Simulation summary

Ba2HfTiO6 (space group Fm-3m) | DFT (PBE) (remark: without LO-TO splitting) | ω_max(Γ) 758 1/cm
monoclinic BiSbSeTe2 (space group P2_1/m, no. 11), biaxially strained by +2.4% in the (010) plane | PBE+D3(BJ) (remark: without LO-TO splitting) | ω_max(Γ) 169 1/cm
InGaAlP3 (space group P3m1) | PET-OMat-S (machine-learned potential) (remark: without LO-TO splitting) | ω_max(Γ) 423 1/cm
tungsten(IV) selenide, sheet, +4% in-plane biaxial strain | SevenNet-l3i5 (machine-learned potential) (remark: without LO-TO splitting) | ω_max(Γ) 281 1/cm
In4AlSbAs6 (space group C222) | PET-OMAD-S (machine-learned potential) (remark: without LO-TO splitting) | ω_max(Γ) 315 1/cm
tetragonal rubidium copper telluride (RbCuTe) (space group P4/nmm, no. 129) | DFT (PBEsol) (remark: without LO-TO splitting) | ω_max(Γ) 131 1/cm
B3 lithium chloride | DFT (PBE) (remark: without LO-TO splitting) | ω_max(Γ) 306 1/cm [measured: LiCl (Fm-3m): highest zone-centre phonon 201 cm⁻¹ (film, far-infrared transmission)]
tetragonal niobium monophosphide (space group I4_1md, no. 109), biaxially strained by +3% in the (110) plane | DFT (PBE) (remark: without LO-TO splitting) | ω_max(Γ) 360 1/cm [measured: unstrained NbP (non-centrosymmetric body-centred tetragonal (NbAs type), I41md): highest zone-centre phonon 389.2 cm⁻¹ (single crystal, 300 K, polarized micro-Raman)]
ZrWTe8 (space group P422) | PET-OMat-S (machine-learned potential) (remark: without LO-TO splitting) | ω_max(Γ) 200 1/cm
rhombohedral tantalum vanadium telluride (TaVTe2) (space group R-3m, no. 166) | SevenNet-l3i5 (machine-learned potential) (remark: doubtful: it relaxed to a cell whose proportions differ from the given one's by over 8%; without LO-TO splitting) | ω_max(Γ) 161 1/cm
Cd2SeTe (space group R3m) | SevenNet-l3i5 (machine-learned potential) (remark: without LO-TO splitting) | ω_max(Γ) 164 1/cm
rhombohedral tantalum titanium silicide (TaTiSi2) (space group R-3m, no. 166) | PET-OMat-S (machine-learned potential) (remark: without LO-TO splitting) | ω_max(Γ) 376 1/cm
L12 MnPt3 | PET-OMat-S (machine-learned potential) (remark: without LO-TO splitting) | ω_max(Γ) 196 1/cm
rhombohedral potassium sodium fluoride (KNaF2) (space group R-3m, no. 166), +6.75% [11-20]/[0001] shear strain | DFT (PBEsol) (remark: without LO-TO splitting) | ω_max(Γ) 291 1/cm
rhombohedral LaGaO3 (space group R-3c, no. 167), biaxially strained by -1.2% in the (0001) plane | PET-MAD-S 1.6+D3(BJ) (machine-learned potential) (remark: without LO-TO splitting) | ω_max(Γ) 742 1/cm
cubic palladium ditelluride (space group Pa-3, no. 205) | DFT (PBEsol) (remark: without LO-TO splitting) | ω_max(Γ) 166 1/cm
diamond cubic elemental silicon (space group Fd-3m, no. 227) | rSCAN (remark: without LO-TO splitting) | ω_max(Γ) 518 1/cm [measured: highest zone-centre phonon 523 cm⁻¹ (298 K, Raman scattering)]
alpha-Si3N4 (space group P31c) | PET-OMat-S (machine-learned potential) (remark: without LO-TO splitting) | ω_max(Γ) 998 1/cm [measured: highest zone-centre phonon 1034 cm⁻¹ (powder, Raman spectroscopy at room temperature)]
orthorhombic Hf-V-Mn compound HfVMn (space group Imma, no. 74) | MACE-MPA-0 (machine-learned potential) (remark: without LO-TO splitting) | ω_max(Γ) 272 1/cm
tetragonal yttrium scandium nitride (YScN2) (space group P4/mmm, no. 123) | DFT (PBE) (remark: without LO-TO splitting) | ω_max(Γ) 512 1/cm
hexagonal zinc monoselenide (space group P6_222, no. 180) | PBE+D3 (remark: without LO-TO splitting) | ω_max(Γ) 248 1/cm [measured: ZnSe (zinc blende, F-43m): highest zone-centre phonon 205 cm⁻¹ (powder, 300 K, Raman scattering)]
HgZn2SeTe2 (space group P3m1), -3.6% biaxial strain in the (0001) plane | DFT (PBEsol) (remark: without LO-TO splitting) | ω_max(Γ) 222 1/cm
monoclinic HfSi7C8 (space group Pm, no. 6) | r2SCAN meta-GGA (remark: without LO-TO splitting) | ω_max(Γ) 901 1/cm
cubic SnCa6SiN2 (space group Fm-3m, no. 225) | DFT (PBEsol) (remark: without LO-TO splitting) | ω_max(Γ) 395 1/cm